Calculations on B1 MgSe with hybrid DFT (HSE06) yield a magnetization M of 0.00 Bohr magnetons per atom.
With optB86b-vdW, we obtain for YAlC (Cmcm, #63) a formation energy of -0.31 eV/atom.
With hybrid DFT (HSE06), we obtain for Cd4Ta2O9 (P-3c1, #165) a calculated min. direct gap of 3.94 eV, a crystallographic density D_x of 8.11 g cm⁻³ and a formation energy with respect to competing phases of -2 meV per atom.
With DFT (r2SCAN), we obtain for Zr6Ru7Ga16 (Fm-3m, #225) a crystallographic density D_x of 8.41 g cm⁻³, a formation energy with respect to competing phases of 64 meV per atom, a cohesive energy of 4.78 eV/atom and a Fermi-level density of states of 0.41 per eV per atom.
Calculations on Ca3Ga2O6 (I4/mmm, #139) with r2SCAN+rVV10 yield a shear modulus of elasticity of 55 GPa and a modulus of elasticity of 146 GPa.
Calculations on Pr3Co13B2 (P6/mmm, #191) with r2SCAN+DMFT at 600 K with a fixed double counting yield a relative change in resistivity for a tenfold reduction in the assumed scattering rate of 26 % and an electronic contribution to the thermal conductivity of the paramagnetic phase at 600 K (DMFT) of 16.1 W/m-K.
With hybrid DFT (HSE06), we obtain for Ba4Cu2O7 (P21/c) (temperature: 300) a component of the lattice thermal conductivity tensor along c at room temperature (DFT-HSE06, BTE) of 3.31 W/m-K.
Calculations on Ti5Ge3 (P6_3/mcm, #193) with DFT (r2SCAN) yield a formation energy of -0.75 eV/atom. In the lab, Ti5Ge3 (P63/mcm) shows a formation enthalpy of -558 kJ/mol (give or take 0.052, by the third law with an estimated entropy, at 298 K, by Knudsen effusion mass spectrometry).
With r2SCAN+rVV10, we obtain for Li5ReN4 (Pmmn, #59) a shear modulus of elasticity of 50 GPa and a modulus of elasticity of 124 GPa.
Calculations on 15R-ZnS with phonons at Γ and the response to a field (r2SCAN+rVV10) yield a static dielectric constant used in AMSET of 8.3 and a ħω_po of 43 meV.
With DFT (r2SCAN), we obtain for orthorhombic perovskite LaTmO3 a crystallographic density D_x of 8.03 g cm⁻³ and a formation energy with respect to competing phases of -4 meV per atom.
Calculations on SnGeO4 (I41md) with r2SCAN with independent particles and HSE06's gap yield an Abbe coefficient of 35.8, a polarization-dependent absorption edge shift of 0.82 eV, an ion-clamped dielectric constant within the independent-particle approximation (IPA) of 3.77, a theoretical maximum solar cell efficiency for a film 500 nm thick of 0.3 % and an abs. coeff. (589 nm) of 0.00 per μm.
With DFT (r2SCAN), we obtain for a ScZr4Te8(111) slab (C2/m, #12) a surface energy σ of 0.44 J/m2.
Calculations on hexagonal Laves phase HfAl2 with DFT (r2SCAN) yield an rms Fermi velocity of 3.13 10⁵ m/s, a ħω_p,a of 2.06 eV, a plasma frequency for light polarized along b of 2.06 eV and a plasma frequency ω_p along c of 2.29 eV.
With r2SCANh, we obtain for Tl3TaO4 (P6_3/m, #176) a volume per atom of 24.6 A^3/atom.
Calculations on Mg3HgS4 (P-43m) with r2SCAN's bands fitted to HSE06's (with spin-orbit coupling) yield a HSE06+SOC band gap of the bands used of 2.98 eV.
Calculations on Mn4RhS8 (C2/m) with DFT (r2SCAN) yield a magnetization M of 0.00 Bohr magnetons per atom.
With DFT (r2SCAN), we obtain for Mg2GeO4 (Fd-3m) a high-frequency dielectric constant of 3.17, a wavenumber of the softest optical phonon of 212 cm^-1, a highest Γ-point phonon frequency including LO–TO splitting of 807 cm^-1 and a polar coupling factor 1/ε(∞) − 1/ε(0) of 0.191.
With r2SCAN+rVV10, we obtain for CsRb(SH)2 (I4/m, #87) a calculated min. direct gap of 3.99 eV.
With r2SCAN with independent particles and HSE06's gap, we obtain for KNaNbOF5 (P4/nmm, #129) an Abbe coefficient of 56.5, an ion-clamped dielectric constant within the independent-particle approximation (IPA) of 2.20, a theoretical maximum solar cell efficiency for a film 500 nm thick of 0.0 % and an abs. coeff. (589 nm) of 0.00 per μm.
With DFT (r2SCAN), we obtain for Sr2PtIn3 (Cm, #8) a calculated band gap of 0.00 eV.
Calculations on TiAl2 (I41/amd) with isotropic Eliashberg theory in r2SCAN yield a superconducting transition temperature from isotropic Eliashberg theory of 0.0 K.
Calculations on Mo2Si4O7(PO4)4 (P-1, #2) with r2SCAN+U yield a crystallographic density D_x of 2.89 g cm⁻³ and a formation energy with respect to competing phases of 7 meV per atom.
Calculations on Nb3AsTe3 (P63/m) with r2SCAN+rVV10 yield a formation energy of -0.64 eV/atom.